When MoPt3 (space group Pmmn) (+1.6% biaxial strain in the (100) plane) is calculated with HISS (remark: doubtful: the k-mesh, or the interpolation on it, may be too coarse), the DOS within ~0.2 eV of EF is 0.497 states/eV per atom.
When orthorhombic silicon disulfide (space group Pnnm, no. 58) is calculated with optB88-vdW (remark: without LO-TO splitting), the highest Γ-point phonon frequency is 516 cm⁻¹. In experiments on SiS2 (bulk chain structure of edge-sharing tetrahedra, Ibam), the highest zone-centre phonon is 630 cm⁻¹ (Raman).